Computed values

With PBEsol+SOC, we obtain for corundum-type vanadium sesquioxide a largest local magnetic moment (spin contribution) of 1.147 μB and a maximum absolute site-resolved orbital moment m_orb of 0.029 μB. As measured, it has an ordered moment of 1.2 μB (for V).
With TASK, we obtain for Tl2RbGd3S6 (C2/m, no. 12) a largest local magnetic moment (spin contribution) of 6.765 μB.
With optB86b-vdW+U, we obtain for MnLaSbO6 (P312, no. 149) (-1% isotropic strain within the (10-10) plane) a largest local magnetic moment (spin contribution) of 2.995 μB.
With r2SCAN, we obtain for Mn2CoAl (F-43m) (+1% uniaxial strain along [001]) a largest local magnetic moment (spin contribution) of 3.664 μB, a strain energy E_s of 0.143 meV/atom and a uniaxial stress (+ tensile, − compressive) of 0.353 GPa.
With r²SCAN+SOC, we obtain for NiWO4 (P2/c) (+1.5% biaxial strain in the (010) plane) (remark: not the ground state) a largest local magnetic moment (spin contribution) of 1.685 μB and a maximum absolute site-resolved orbital moment m_orb of 0.091 μB. In experiments on unstrained NiWO4 (P2/c), the ordered moment is 2.25 μB (single crystal, for Ni, single-crystal neutron diffraction).
With r2SCAN, we obtain for AlFeBiLaO6 (R3, no. 146) (remark: not the ground state) a largest local magnetic moment (spin contribution) of 4.046 μB.
Calculations on Co2BaF6 (P-31m, no. 162) (+2.4% uniaxial deformation along [11-20]) with HSE06 yield a largest local magnetic moment (spin contribution) of 2.742 μB, a strain energy E_s of 1.475 meV/atom and a uniaxial stress (+ tensile, − compressive) of 1.284 GPa.
Calculations on Fe2TlNaSe4 (C2, no. 5) (lattice parameters set to NaTlFe2S4 values) with HSE06 yield a largest local magnetic moment (spin contribution) of 3.303 μB.
Calculations on CdI2-type vanadium diiodide with rVV10 yield a largest local magnetic moment (spin contribution) of 2.776 μB.
With PBEsol, we obtain for FeLiF6 (R-3, no. 148) (remark: doubtful: two programs disagree under PBEsol) a largest local magnetic moment (spin contribution) of 2.218 μB.
With HSE06, we obtain for anhydrous copper nitroprusside (CuFeC5N6O) (+2.4% isotropic strain within the (001) plane) a largest local magnetic moment (spin contribution) of 0.815 μB, a strain energy E_s of 11.00 meV/atom and an average of the two in-plane principal stresses (tension taken as positive) of 3.458 GPa.
With PBEsol, we obtain for CuAgF6 (P312, no. 149) (+1.2% shear deformation between [11-20] and [1-100]) a largest local magnetic moment (spin contribution) of 0.620 μB, a strain energy E_s of 0.136 meV/atom and a shear stress component of 0.303 GPa.
Calculations on IrPbF6 (R-3, no. 148) with HISS (remark: doubtful: it relaxed to a cell whose proportions differ from the given one's by over 8%) yield a largest local magnetic moment (spin contribution) of 0.659 μB.
With HSE06, we obtain for NiBa3O4 (R-3c, no. 167) a largest local magnetic moment (spin contribution) of 1.516 μB.
Calculations on stannite copper cobalt tin selenide with sX-LDA yield a largest local magnetic moment (spin contribution) of 2.724 μB.
With HSE06, we obtain for Fe2Sr3O5 (Immm, no. 71) a largest local magnetic moment (spin contribution) of 3.556 μB. Measurements on Fe2Sr3O5 (Immm) find an ordered moment of 2.76 μB (for Fe, at 1.4 K, by neutron diffraction, on a powder).
With LDA, we obtain for In2MoSbO8 (Cmmm, no. 65) (remark: not the ground state) a largest local magnetic moment (spin contribution) of 0.669 μB.
Calculations on Ni4CaO8 (R-3m, no. 166) (-1.5% strain along [0001], no Poisson relaxation) with HISS yield a largest local magnetic moment (spin contribution) of 1.748 μB, a strain energy E_s of 1.267 meV/atom and a uniaxial stress (+ tensile, − compressive) of -2.336 GPa.
Calculations on VBi2CuO6 (C2/m, no. 12) (lattice parameters set to CuBi2MnO6 values) with r2SCAN yield a largest local magnetic moment (spin contribution) of 0.829 μB.
Calculations on NiMnO2 (Cmmm, no. 65) (P = 8 GPa) with HSE06 yield a largest local magnetic moment (spin contribution) of 4.390 μB.
Calculations on NdTeF (Cmme, no. 67) with HSE06 yield a largest local magnetic moment (spin contribution) of 2.867 μB.
Calculations on ZnMnCl2 (C2/m, no. 12) with WC yield a largest local magnetic moment (spin contribution) of 4.245 μB.
Calculations on Fe2Sr2OS2Cl2 (I4/mmm, no. 139) (-1% uniaxial deformation along [001]) with HSE06 yield a largest local magnetic moment (spin contribution) of 3.572 μB, a strain energy E_s of 0.504 meV/atom and a uniaxial stress (+ tensile, − compressive) of -0.829 GPa.
With HSE06, we obtain for Ba2OsBiO6 (R-3) (-0.75% uniaxial strain along [1-100]) (remark: not the ground state) a largest local magnetic moment (spin contribution) of 1.695 μB.
With LDA, we obtain for V3GaO8 (Cm) (-1.2% uniaxial strain along [010]) a largest local magnetic moment (spin contribution) of 0.976 μB.
With optB88-vdW+U, we obtain for VTe2 (P-6m2) (-1% biaxial strain in the (0001) plane) a largest local magnetic moment (spin contribution) of 1.878 μB.
Calculations on V3HfS3Se5 (P3m1, no. 156) with HISS yield a largest local magnetic moment (spin contribution) of 1.761 μB.
With HSE12s, we obtain for wolframite-type nickel molybdate (+1% isotropic strain within the (010) plane) (remark: not the ground state) a largest local magnetic moment (spin contribution) of 1.807 μB, a strain energy E_s of 1.937 meV/atom and an average of the two in-plane principal stresses (tension taken as positive) of 2.913 GPa. Experimentally, unstrained NiMoO4 (C2/m) has an ordered moment of 1.62 μB (for Ni, 1.5 K, neutron powder diffraction).
Calculations on MnNa3H6 (R-3, no. 148) (biaxially strained by -3.6% in the (11-20) plane, cell otherwise fixed) with TASK yield a largest local magnetic moment (spin contribution) of 3.600 μB.
Calculations on CuB2O4 (C2/c) with PBEsol+SOC (remark: not the ground state) yield a largest local magnetic moment (spin contribution) of 0.631 μB and a maximum absolute site-resolved orbital moment m_orb of 0.112 μB.
With PBEsol+SOC, we obtain for chalcopyrite AgFeSe2 (I-42d) a largest local magnetic moment (spin contribution) of 3.124 μB and a maximum absolute site-resolved orbital moment m_orb of 0.082 μB.
With LDA, we obtain for AlMoO4 (Cmmm, no. 65) (lattice parameters set to MoInO4 values) a largest local magnetic moment (spin contribution) of 0.805 μB.